Compound, Space group, Case, observed, Method, Result
SnGe11, "R3, No. 146", "indium dopant on a tin site, 1 of 4 replaced", -, GFN1-xTB (tight binding), electronic density of states near the Fermi level (within about 0.4 eV) 0.124 states/eV per atom
Ta4Nb3V, P4/mmm, "neutral Nb vacancy (14-fold site), 32-atom cell", -, HSE06, electronic density of states near the Fermi level (within about 0.4 eV) 1.122 states/eV per atom
Fe2CoNi3, "Cmmm, No. 65", "neutral cobalt-site vacancy, 36 atoms/cell", -, HSE03, electronic density of states near the Fermi level (within about 0.4 eV) 0.337 states/eV per atom; spin polarisation near the Fermi level -30.88 %; total spin moment ms of the cell 59.71 μB; maximum site-projected spin moment 3.367 μB
Pd5CuAs, "P4/mmm, No. 123", -, -, r2SCAN, electronic density of states near the Fermi level (within about 0.4 eV) 0.562 states/eV per atom
NiAu4Cu3, "Pmmm, No. 47", "neutral copper-on-nickel antisite defect, 32 atoms/cell", -, vdW-DF3-opt2, electronic density of states near the Fermi level (within about 0.4 eV) 0.418 states/eV per atom
CaFeO3, "Pnma, No. 62", -, "ordered moment 3.5 μB (for Fe, the larger of two Fe moments, in a spiral model, at 15 K, by neutron diffraction, on a powder)", PBEsol, electronic density of states near the Fermi level (within about 0.4 eV) 0.355 states/eV per atom; spin polarisation near the Fermi level -30.46 %; maximum site-projected spin moment 2.551 μB
BaRuIrGe2, "I-4m2, No. 119", "neutral ruthenium-site vacancy, 25 atoms/cell", -, v2-sregTM, electronic density of states near the Fermi level (within about 0.4 eV) 0.440 states/eV per atom
HfPt2SSe5, "P3m1, No. 156", "phosphorus dopant on a selenium site (site 5 of 5), 1 of 20 replaced", -, rVV10, electronic density of states near the Fermi level (within about 0.4 eV) 0.170 states/eV per atom
Pt2B, P63/mmc, "Au substituting for Pt, 1 in 16", -, HSE06, electronic density of states near the Fermi level (within about 0.4 eV) 0.365 states/eV per atom
Sc2BiSe, "R-3m, No. 166", "indium dopant on a scandium site, 1 of 14 replaced", -, HSE06, electronic density of states near the Fermi level (within about 0.4 eV) 0.375 states/eV per atom
Ta4MoVC6, C2/m, -, -, HSE06, electronic density of states near the Fermi level (within about 0.4 eV) 0.335 states/eV per atom
Ca6Sb5P, "P31m, No. 157", -, -, r2SCAN, electronic density of states near the Fermi level (within about 0.4 eV) 0.124 states/eV per atom; mixing energy relative to CaP and CaSb in the P-62m structure 30.11 meV/atom
Ba3Mg4La, "P4/mmm, No. 123", -, -, HSE06, electronic density of states near the Fermi level (within about 0.4 eV) 0.797 states/eV per atom
TiWMn4, F-43m, "Mg substituting for Ti, 1 in 4", -, HSE06, electronic density of states near the Fermi level (within about 0.4 eV) 0.796 states/eV per atom
Zr2Ta2MoC5, "C2/m, No. 12", "nitrogen dopant on a carbon site (next to 6 Ta), 1 of 15 replaced", -, BEEF-vdW, electronic density of states near the Fermi level (within about 0.4 eV) 0.261 states/eV per atom
Y3ZnAl2, "P4/mmm, No. 123", -, -, PBEsol, electronic density of states near the Fermi level (within about 0.4 eV) 0.586 states/eV per atom